DFT results

Crystal, Space group, Case, Functional, Remark, Volume [Å³ per atom], experiment
Pd2InAl, "P4/mmm, tetragonal", -, MACE-MPA-0 (machine-learned potential), -, 16, -
In2Al2AsSb3, "P-4m2, tetragonal", -, PET-OMAD-S (machine-learned potential), -, 30, -
TiAg3, "P63/mmc, hexagonal", ε_biax = +2% in the (0001) plane, hybrid DFT (HSE06), doubtful, 18, -
Ti2CuHg, "P4/mmm, tetragonal", -, DFT (r2SCAN), -, 16, -
In4NAs3, "R3m, rhombohedral", ε_biax = -0.8% in the (0001) plane, GFN1-xTB (tight binding), -, 24, -
TiMoC, "R-3m, rhombohedral", -, DFT (r2SCAN), -, 13, -
Cd2Zn2S3Se, "R3m, rhombohedral", -, r²SCAN+D4, -, 23, -
ZrSnSSe3, "P3m1, trigonal", at 0.5 gigapascals, r²SCAN+D3(BJ)-ATM, -, 25, -
Cu2NiAl3, P4/mmm, -, hybrid DFT (HSE06), -, 13, -
CuRh2Pt, I-4m2, -, DFT-PBEsol, -, 13, -
Ga2Al2As3Sb, "C2, monoclinic", ε_biax = -2% in the (001) plane, GFN1-xTB (tight binding), -, 23, -
CoPdAg2In, "P3m1, trigonal", ε_biax = +0.8% in the (0001) plane, DFT (r2SCAN), -, 18, -
In2GaAlAs4, "P-4m2, tetragonal", -, DFT-PBEsol, -, 25, -
Sr2Ni2Si5Ge, "Amm2, orthorhombic", at 2 gigapascals, DFT-PBEsol, -, 17, -
ScSbS2F2, Pmn21, -, SCAN+rVV10, -, 20, -
CdHg2BeTe4, "I-4, tetragonal", -, SG4, -, 31, -
Ti2PdAg, Fm-3m, -, DFT-PBEsol, -, 16, -
Fe3Ge, "Pm-3m, cubic", ε_biax = +1.6% in the (001) plane, BLYP, -, 13, unstrained Fe3Ge (P63/mmc): volume = 12.21 Å³/atom (diffraction)
Ta2Co3Cu, "R-3m, rhombohedral", -, hybrid DFT (HSE06), -, 13, -
InGe2Sb, "I-42d, tetragonal", -, HISS, -, 28, -
Lu2BiSbO8, "C2, monoclinic", -, DFT-PBEsol, -, 12, -
Cd2SeTe, "P3m1, trigonal", -, hybrid DFT (HSE06), -, 32, -
Cu6In2N, "Fm-3m, cubic", -, DFT (r2SCAN), -, 13, -
BI3, P63/m, at 8 GPa, DFT (LDA), -, 26, BI3 (P63/m) at ambient pressure: volume = 38.96 Å³/atom (diffraction)